RPA@r²SCAN run on MoPd3 in R-3m finished: enthalpy of formation = -0.04 eV atom⁻¹
MS2 run on Hf3SnSe5Te3 in P3m1 (remark: doubtful: it includes the strain energy of another functional's geometry) finished: enthalpy of formation = -0.94 eV atom⁻¹
SOGGA run on TaW2N3 in R32 finished: enthalpy of formation = -0.67 eV atom⁻¹
PET-OMAD-S (machine-learned potential) run on rocksalt GaN finished: enthalpy of formation = -0.18 eV atom⁻¹; vs experiment: GaN (P63mc): formation enthalpy -0.81 eV/atom (298 K, thermochemical tables)
LAK run on Ga3Al3N2Sb4 in P3m1 (remark: doubtful: it includes the strain energy of another functional's geometry) finished: enthalpy of formation = 0.10 eV atom⁻¹
SevenNet-l3i5+D3(BJ) (machine-learned potential) run on ordered Zn0.5Hg0.5Se in P3m1 finished: enthalpy of formation = -0.38 eV atom⁻¹
revTPSS run on Ba2FeH6 in Fm-3m finished: enthalpy of formation = -0.50 eV atom⁻¹
optB88-vdW run on HfZrGe2O8 in I-4 finished: enthalpy of formation = -2.81 eV atom⁻¹
r²SCAN+D3(BJ) run on Cu4As in I4/m finished: enthalpy of formation = 0.05 eV atom⁻¹
DFT-PBEsol run on Sn2AlTaO6 in R-3 finished: enthalpy of formation = -2.20 eV atom⁻¹
DFT-r2SCAN run on ZrIrCu in Cmcm finished: enthalpy of formation = -0.65 eV atom⁻¹
PET-OMat-S+D3(BJ) (machine-learned potential) run on ScAgS2 in C2 finished: enthalpy of formation = -1.34 eV atom⁻¹
DFT-r2SCAN run on ordered Mg0.8Cd0.2Te in R3m finished: enthalpy of formation = -0.96 eV atom⁻¹
DFT-HSE06 run on Cu2CdSiSTe2Se in Cm finished: enthalpy of formation = -0.42 eV atom⁻¹
DFT (LDA) run on Mg3BeP2N6 in P1 finished: enthalpy of formation = -1.22 eV atom⁻¹
DFT (LDA) run on Mg3Hg2ZnSe6 in P3m1 finished: enthalpy of formation = -0.78 eV atom⁻¹
DFT-HSE06 run on Sc2Nb2SnGe in Imma finished: enthalpy of formation = -0.61 eV atom⁻¹
AM05 run on PdAl2 in P-62m finished: enthalpy of formation = -0.60 eV atom⁻¹
TPSS run on PdPt2Bi2 in R-3m (remark: doubtful: it includes the strain energy of another functional's geometry) finished: enthalpy of formation = -0.16 eV atom⁻¹
SevenNet-l3i5 (machine-learned potential) run on MgZn3S3Se in Amm2 finished: enthalpy of formation = -0.94 eV atom⁻¹
WC run on Ba6Se3TeS2 in C2/m (remark: doubtful: it includes the strain energy of another functional's geometry) finished: enthalpy of formation = -2.01 eV atom⁻¹
DFT-r2SCAN run on LaY3In4O12 in Pm finished: enthalpy of formation = -2.81 eV atom⁻¹
SevenNet-0 (machine-learned potential) run on Pb2InO3F in P4/nmm finished: enthalpy of formation = -1.46 eV atom⁻¹
DFT-r2SCAN run on Co2PdAl3 in P-3m1 finished: enthalpy of formation = -0.65 eV atom⁻¹